Crystal  Symmetry  System  Functional  Remark  Computed band-gap energy [eV]  experiment
rock-salt BaS  Fm-3m  on the r2SCAN+rVV10 structure  G0W0@r²SCAN  -  3.93  band gap 3.8 eV (rock salt, indirect)
perovskite TaKO₃  -  -  r2SCAN  -  2.62  band gap 3.6 eV (powder, diffuse reflectance absorption spectroscopy)
Ba3Gd2P4S16  Pbcn  -  PBE0  -  4.20  -
VCu₂RbS₄  Ama2  -  LAK  -  1.32  band gap 1.45 eV (optical measurement)
InI  Cmcm  r2SCAN+rVV10 optimized structure  r²SCANh  -  1.62  -
MnCu₆La₄S₁₀  P1̄  -  PBE0  -  3.24  -
perovskite CrSmO₃  -  -  revPBE  4f levels left out  1.54  -
DyNiSb  F-43m  -  r2SCAN  4f levels left out  0.42  band gap 0.13 eV (quoted experiment)
anatase TiO2  I41/amd  -  revPBE  -  2.13  band gap 3.2 eV (anatase, bulk)
Pb₂KCl₅  P2₁/c  -  revTPSS  it relaxed far from the starting structure  3.78  band gap 4.79 eV (monoclinic)
chalcopyrite ZnGeP₂  I4̄2d  single point on the r2SCAN geometry  evGW0  -  2.08  band gap 2.2 eV (chalcopyrite, 0 K, direct)
B20 FeGe  P213  -  B3LYP  -  0.00  band gap 0 eV (a metal, no gap)
calcite-type FeBO3  R-3c  -  r²SCAN+rVV10  -  1.78  -
chalcopyrite GaCuTe₂  -  -  HSE06+D3  -  1.58  band gap 1.23 eV (chalcopyrite)
Ba₂B₁₀O₁₇  P1̄  single point on the r2SCAN geometry  HSE06  it relaxed far from the starting structure  7.63  -
In₆S₇  P2₁/m  single point on the r2SCAN geometry  G0W0@r²SCAN  -  1.11  band gap 0.75 eV (intrinsic dark conductivity)
TiS₃  P2₁/m  r2SCAN+rVV10 optimized structure  DD-RSH-CAM  -  1.18  band gap 1.3 eV
In₂Li₂GeSe₆  Cc  r2SCAN+rVV10 optimized structure  mBJ  -  2.04  band gap 2.3 eV
ZrO2  P42/nmc  -  PBE  -  4.03  band gap 5.8 eV (tetragonal)
CrSb₂  Pnnm  -  BEEF-vdW  -  0.00  band gap 0.14 eV (marcasite/loellingite type, 200 to 260 K, thermal gap, from slope Eg/2kT, resistivity vs temperature)
Pb₄V₂O₂₁Se₆  Fdd2  -  r2SCAN  -  2.55  -
marcasite-type RuSb₂  -  single point on the r2SCAN geometry  PBE0  -  1.12  band gap 0.3 eV (powder, 300 K, thermal activation of conductivity)
NaInSe2  R-3m  on the r2SCAN structure  DD-r²SCANH with spin-orbit coupling  -  2.22  -
PbFeO(BO3)  Pnma  -  HSE06  -  3.55  -